Calculations on a two-dimensional (2D) nanosheet of SnGe2TeS2Se3 with PBE (remark: doubtful) yield a WF of 5.6 eV. Calculations on MoTiC2 [R-3m] with LAK yield an average DOS within approximately ±0.2 eV of the Fermi level of 0.323 states/eV per atom and an average Fermi velocity of 5.336 10⁵ m/s. As measured, unstrained Hg2GeSe4 (I-4) has a volume of 25.93 Å³/atom (diffraction). Calculations on Hg2GeSe4 [I-4] ((100) biaxial strain, ε = +0.5%) with r²SCAN yield a volume per atom of 27 Å^3/atom. With PET-MAD-S 1.6 (machine-learned potential), we obtain for ordered GaP0.5Sb0.5 [P-4m2] ((001) biaxial strain, ε = +0.5%) a ΔE vs. the undeformed cell of 0.379 meV atom⁻¹ and a mean in-plane stress σ_∥ (positive = tensile) of 0.497 GPa.